{"compound": "GeSi7", "space_group": "R3", "system": "+0.8% biaxial strain in the (0001) plane", "method": "PET-OMat-S (machine-learned potential)", "average volume per atom [Å3/atom]": 19.0}
{"compound": "WNbO4", "space_group": "Cmmm", "system": "-1% uniaxial strain along [010]", "method": "DFT-PBEsol", "average volume per atom [Å3/atom]": 11.2}
{"compound": "Mo2S5Se3W2", "system": "two-dimensional crystal", "method": "HSE06@PBE", "remark": "doubtful", "E_vac − E_VBM [eV]": 5.46}
{"compound": "N3Ru2Zr", "space_group": "Immm", "method": "DFT-PBE", "density of states N(E) averaged over approximately EF ± 0.2 eV [states/eV per atom]": 0.732}
{"compound": "S2Se2TaW", "system": "two-dimensional crystal", "method": "DFT (r2SCAN)", "nearest-neighbor distance averaged over all atoms [Å]": 2.465, "geometric thickness (center to center of the outermost atoms) [Å]": 3.420, "lattice parameter a [Å]": 3.336, "b-axis length [Å]": 5.778, "⟨dNN⟩ (W site, 6-fold coordination) [Å]": 2.488}
{"compound": "2H-copper aluminum oxide", "space_group": "P63/mmc", "system": "under biaxial strain of +2.4% in the (0001) plane", "method": "PBEsol+D3(BJ)", "static dielectric constant κ": 9.6, "experiment": "unstrained CuAlO2 (R-3m): static permittivity = 5.5 (single crystal, along c, polarized infrared reflectance)"}
{"compound": "B2NP", "space_group": "R3m", "system": "under biaxial strain of -2% in the (0001) plane", "method": "PET-MAD-S 1.6 (machine-learned potential)", "lowest zone-centre optic mode frequency (negative when imaginary) [cm⁻¹]": 307.2}
{"compound": "AgCl2Li", "space_group": "R-3m", "method": "PET-OMat-S (machine-learned potential)", "lowest zone-centre optic mode frequency (negative when imaginary) [cm⁻¹]": 60.97}
{"compound": "silica", "space_group": "I-4", "method": "PBE+D3(BJ)", "average volume per atom [Å3/atom]": 15.0, "experiment": "SiO2 (P3121): volume = 12.62 Å³/atom (diffraction)"}
{"compound": "TiNbN2", "space_group": "P-6m2", "method": "PET-OMAD-S (machine-learned potential)", "remark": "without LO-TO splitting", "maximum zone-center phonon frequency (no LO-TO splitting) [cm⁻¹]": 684}
{"compound": "ordered Sn1.5Ge0.5C", "space_group": "I-4m2", "method": "DFT-PBE", "elastic tensor component C33 [GPa]": 120.2, "elastic tensor component C44 [GPa]": 58.12}
{"compound": "SiC", "space_group": "Imm2", "method": "DFT-PBE", "average volume per atom [Å3/atom]": 10.8, "experiment": "SiC (R3m): volume = 10.36 Å³/atom (diffraction)"}